First-principles data

1. Ag3 F7 Ti1 (R3m, #160): optB88-vdW CBM effective mass 0.67 m_e
2. inverse perovskite Ca₃SnO, +1.5% biaxial strain in the (111) plane, other dimensions held: rev-vdW-DF2 minimum optical phonon frequency ω_min at the Γ point (imaginary modes negative) 103.7 cm-1
3. Al3 As4 In1 (Pmm2, #25), on the lattice of InAl3P4: r²SCAN minimum optical phonon frequency ω_min at the Γ point (imaginary modes negative) 53.32 cm-1, average ε_∞ 8.522, static refractive index n(0) averaged over directions 2.919
4. CdZn4S3Te2 (Imm2): Stillinger-Weber (force field) arithmetic mean of the Voigt and Reuss shear moduli 28.44 GPa, E_VRH 76.33 GPa, ν_VRH 0.342, polycrystalline longitudinal sound velocity 4.872 km s⁻¹, polycrystalline shear wave velocity 2.389 km s⁻¹, Θ_D (elastic) 276.3 K
5. Au1 Co2 Cu1 (P4/mmm, #123): PET-OMat-S (machine-learned potential) (remark: without LO-TO splitting) ω_max(Γ) 226 cm-1
6. Hg1 Li1 Rb1 Te2 (Cmme, #67): HSE06 theoretical bandgap energy 2.25 eV
7. As5 B1 Ga4 (R3m, #160), +1% uniaxial strain along [11-20], other dimensions held: GGA-PBEsol (remark: without LO-TO splitting) ω_max(Γ) 613 cm-1
8. C4 Nb1 V3 (Pm3̄m, #221): GGA-PBEsol enthalpy of formation -0.49 eV per atom
9. Te4 Ti1 Zr1 (C2/m, #12): LAK average DOS within approximately ±0.2 eV of the Fermi level 0.295 states/eV per atom
10. Hg1 Se3 Te2 Zn4 (Imm2, #44): GGA-PBEsol polycrystalline shear wave velocity 1.926 km s⁻¹, Θ_D (elastic) 217.6 K
11. Ba6Bi2SbBr3 (C2/m): SevenNet-0 (machine-learned potential) polycrystalline shear wave velocity 1.737 km s⁻¹, Θ_D (elastic) 166.2 K
12. In3 Pd2 (P3̄m1, #164), -2% uniaxial strain along [11-20]: revTPSS average DOS within approximately ±0.2 eV of the Fermi level 0.294 states/eV per atom
13. Ca1 O6 Sn2 Sr1 (Imm2, #44): r²SCAN enthalpy of formation -2.50 eV per atom
14. Mg1 O3 Si1 (Ibam, #72): GGA-PBEsol minimum optical phonon frequency ω_min at the Γ point (imaginary modes negative) 18.19 cm-1, average ε_∞ 2.407, static refractive index n(0) averaged over directions 1.551; vs experimental value: Mg1 O3 Si1 (Pbca): electronic permittivity = 2.69 (along b, 60 K, polarised infrared reflectance); Mg1 O3 Si1 (clinoenstatite): refractive index = 1.66 (at 589 nm, single listed index)
15. Au1 La1 Pd2 (R3̄m, #166): GGA-PBEsol theoretical bandgap energy 0.00 eV
16. Co1 Lu1 Zn1 (Imma, #74): r²SCAN average DOS within approximately ±0.2 eV of the Fermi level 0.598 states/eV per atom, arithmetic mean of the Voigt and Reuss shear moduli 55.11 GPa, E_VRH 143.2 GPa, ν_VRH 0.299, polycrystalline longitudinal sound velocity 4.253 km s⁻¹, polycrystalline shear wave velocity 2.277 km s⁻¹
17. Ca2 H4 Pd1 (I4/mmm, #139): WC enthalpy of formation -0.60 eV per atom
18. Cu1 Ni1 Zr4 (Cmmm, #65): HSE06 enthalpy of formation -0.18 eV per atom
19. Lu2 S1 Se2 (Immm, #71): GGA-PBEsol hole eff. mass (directional harmonic avg.) 0.327 m_e, arithmetic mean of the Voigt and Reuss shear moduli 31.98 GPa, E_VRH 79.11 GPa, ν_VRH 0.237, polycrystalline longitudinal sound velocity 3.599 km s⁻¹
20. TiAl3-type VPt₃, +2% biaxial strain in the (100) plane: LDA magnetization M 0.10 μB per atom; vs experimental value: unstrained VPt3 (I4/mmm): saturation moment per atom = 0.025 μB (4.2 K, high-field magnetization to 150 kOe)
21. anhydrite (CaSO₄) (Cmcm, #63), -0.8% uniaxial strain along [100]: HSE06+BSE binding energy of the lowest Q = 0 exciton 1.512 eV, optical gap (lowest bright exciton) 7.294 eV, refractive index at 589 nm including excitonic effects 1.711; vs experimental value: unstrained CaSO4 (orthorhombic, Cmcm): refractive index = 1.569 (single value listed)
22. Mo3 V1 (P4/mmm, #123): r²SCAN average DOS within approximately ±0.2 eV of the Fermi level 0.465 states/eV per atom, avg. Fermi velocity v_F 7.079 10⁵ m/s, directionally averaged bare plasma frequency 7.290 eV, unscreened plasma energy in the basal plane 7.305 eV, ω_p ∥ c 7.259 eV, direction-averaged ρλ 8.114 10⁻¹⁶ Ω m²
23. Y2SiMoO8 (I-4): r²SCAN static dielectric constant κ 15.6
24. L12 NbAl₃: GGA-PBEsol average DOS within approximately ±0.2 eV of the Fermi level 0.548 states/eV per atom, avg. Fermi velocity v_F 5.316 10⁵ m/s, directionally averaged bare plasma frequency 5.711 eV, direction-averaged ρλ 9.476 10⁻¹⁶ Ω m²